How well do first-principles methods describe C5H11Cl2NO2PtS (P1)?

### Volume
| source | value | notes |
|---|---|---|
| r²SCAN+rVV10 | 10.68 Å³/atom | calculated |
| expt. | 11.08 Å³/atom | 130 K, diffraction |